Computed values

- AlScGaInSe6 [R3, No. 146]: SevenNet-l3i5 (machine-learned potential) Hill shear modulus 17.44 GPa, polycrystalline Young's modulus (Hill) 47.71 GPa, stiffness matrix element C11 89.72 GPa, stiffness matrix element C12 52.11 GPa, stiffness matrix element C13 40.98 GPa, stiffness matrix element C33 94.91 GPa
- In3As2Sb [P3m1, No. 156]: GGA-PBEsol ρ 5.619 g/cm^3, avg. NN distance r_NN 2.665 Å, unit-cell edge length a 4.410 Å, c-axis length 10.81 Å, mean In-site bond distance (CN = 4) 2.703 Å
- hafnium(IV) silicate [P-4m2, No. 115], at 20 GPa: AM05 volume 9 Å3/atom [lab value: HfSiO4 (I41/amd) at ambient pressure: volume = 10.73 Å³/atom (diffraction)]
- rorisite (CaFCl): LDA volume 16 Å3/atom [lab value: volume = 17.23 Å³/atom (diffraction)]
- bismuth nickel oxide [P4mm, No. 99]: GGA-PBEsol volume 11 Å3/atom
- AlCl3 [C2/m]: r2SCAN+D3(BJ)-ATM static relative permittivity 5
- ceria (ceric oxide), +3% shear strain between [110] and [001]: PET-OMat-S (machine-learned potential) E_strain 1.918 meV per atom, shearing stress 1.485 GPa
- In2EuSi2 [P4mm, No. 99]: GGA-PBEsol net magnetization 1.4 μB per atom
- ordered Sn0.25Si0.75 [P-4m2, No. 115]: GGA-PBEsol wavenumber of the lowest-lying optical phonon at the Brillouin zone centre (negative if imaginary) 88.19 cm-1
- Sr2ZrO4 [Pbam], -1% biaxial strain in the (010) plane: rigid-ion Morse (force field) E_strain 1.603 meV per atom, average in-plane normal stress (+ tensile, − compressive) -1.674 GPa
- ordered CdSe0.5S0.5 [P-4m2, No. 115], +1.5% biaxial strain in the (001) plane, other dimensions held: GGA-PBEsol wavenumber of the lowest-lying optical phonon at the Brillouin zone centre (negative if imaginary) 49.20 cm-1
- Nb2HfN3 [Immm, No. 71]: GGA-PBEsol near-Fermi-level density of states (DOS, window half-width ≈ 0.2 eV) 0.311 states/eV per atom
- LaAsP2 [C2/m, No. 12], +3% biaxial strain in the (010) plane, other dimensions held: GGA-PBEsol avg. NN distance r_NN 2.525 Å, minimum distance from P to its nearest neighbors 2.311 Å, maximum first-shell bond length around phosphorus 2.433 Å
- FeCr2InO4I4, 2D sheet: GGA-PBEsol (remark: not the ground state; doubtful) work function φ 5.1 eV
- indium(II) telluride, 2D sheet: PBE+D4 (remark: without LO-TO splitting) ω_max(Γ) 205 cm-1
- PtGe2 [Cmce]: LDA (remark: doubtful: it includes the strain energy of another functional's geometry) ΔH_f -0.3 eV per atom